DFT results

- trigonal WSSe (P3m1), 2D form, 1 layer thick: PBE calculated direct gap Eg,dir 1.727 eV; vs lab value: WSSe (alloy, P63/mmc): optical gap = 1.77 eV (1 layer, micro-photoluminescence peak)
- InAlPSb (R3m): LDA lattice constant a 4.187 Å, cell length c 20.92 Å, mass per unit volume 4.620 g/cm3, average nearest-neighbor distance ⟨dNN⟩ 2.538 Å, shortest interatomic contact 2.494 Å
- trigonal Cd₂ZnSTe₂ (P3m1), (11-20) slab, 8.6 Å slab: PBE EA 3.7 eV
- Ga5Al2As7 (Cm), Ge substituting for Ga (site 2 of 5), 1 in 15: PBEsol (remark: doubtful) substitution energy E_sub 1.2 eV
- orthorhombic IrNiSi₂ (Pmc2₁), (010) slab, 17.9 Å slab: PBE (remark: doubtful: the k-mesh, or the interpolation on it, may be too coarse) near-Fermi-level density of states (DOS, window half-width ≈ 0.2 eV) 0.325 states/eV per atom
- hexagonal Hf₅ZrN₆ (P-6m2), neutral N-site vacancy (site 2 of 3), 48 atoms per supercell, pure elements as reference: r²SCAN (remark: doubtful: it includes the strain energy of another functional's geometry) formation energy E_f 4.0 eV
- β-Si₃N₄ (P6₃/m), O-for-N substitution (site 2 of 2), 4.17% O-doped: PBE (remark: doubtful) total magnetic moment per cell 0.497 Bohr magnetons, maximum site-projected spin moment 0.019 Bohr magnetons
- monoclinic W₆C₅ (C2/m): PET-MAD-S 1.6 (machine-learned potential) mean atomic volume 11 Å^3/atom
- α-PbF₂ (Pnma), (001) slab, 15.7 Å slab: HSE06@PBE EA 1.9 eV
- hexagonal ordered Si₀.₅Sn₀.₅ (P-6m2), (0001) slab, hydrogen-terminated film, 21.1 Å thick: PBE EA 4.2 eV
- tetragonal ordered Sc₀.₈In₀.₂N (I4/mmm): PET-OMAD-S (machine-learned potential) G_VRH 136.3 GPa, polycrystalline Young's modulus (Hill) 331.7 GPa, C11 399.6 GPa, C12 83.08 GPa, C13 112.0 GPa, C33 346.4 GPa
- monoclinic W₃GeSi₅ (Cm): PBEsol (remark: doubtful) near-Fermi-level density of states (DOS, window half-width ≈ 0.2 eV) 0.102 states/eV per atom
- monoclinic K₂SeS₂ (Cc): PBE0@PBE calculated widest DOS gap near the Fermi level EF 2.697 eV, calculated energy gap between occupied and unoccupied states 2.697 eV
- PtNiCu2 (Cm), (010) surface, 6.6 Å film: BLYP magnetic moment 0.1 Bohr magnetons per atom
- ScAgSn (P-62m), Pb substituting for Ag, 11.1% Pb: r²SCAN lattice constant a 7.222 Å, cell length c 4.387 Å, mean dopant-site bond length (CN = 12) 3.232 Å, relative variation of the volume per atom 2.479 %
- rhombohedral HfZrCN (R3m): PBEsol formation energy per atom -1.5 eV per atom
- ZnCdIn2Al2O8 (Imm2): MACE-MPA-0 (machine-learned potential) aggregate shear-wave velocity VS 3.260 km/s, Debye temperature (elastic) 474.0 K
- NiFeSb (R3m), Ag substituting for Ni, 1 in 8: r2SCAN+rVV10 (remark: doubtful) total magnetic moment per cell 0.111 Bohr magnetons, maximum site-projected spin moment 3.297 Bohr magnetons
- InP, (110) slab, 10.4 Å slab: PBEsol EA 4.2 eV; vs lab value: electron affinity = 4.4 eV ((110) face, derived from the photoelectric threshold)
- tetragonal Ba₄HfZrPb₂O₁₂ (I4/mmm): PBEsol G_VRH 83.31 GPa, polycrystalline Young's modulus (Hill) 209.2 GPa, largest normal-mode wavenumber at the simulation cell's Brillouin-zone center 755.7 1/cm
- cubic Mn₃AlC (Pm-3m): PBEsol near-Fermi-level density of states (DOS, window half-width ≈ 0.4 eV) 0.867 states/eV per atom, spin polarization near the Fermi level -25.22 %, maximum site-projected spin moment 1.283 Bohr magnetons; vs lab value: ordered moment = 1.25 μB (perovskite type, for Mn)
- Ir, (001) slab, 9.6 Å slab: WC (remark: doubtful: it includes the strain energy of another functional's geometry) γ_surf 3.3 J/m2
- monoclinic ordered Si₀.₇₅Ge₀.₂₅ (Cc), (010) slab, hydrogen-terminated film, 6.7 Å thick: PET-OMAD-S (machine-learned potential) surface energy γ relative to the bulk crystal and gas-phase H₂ 0.153 J/m2
- MgCdZn2O4 (P3m1): LDA compression modulus 138 GPa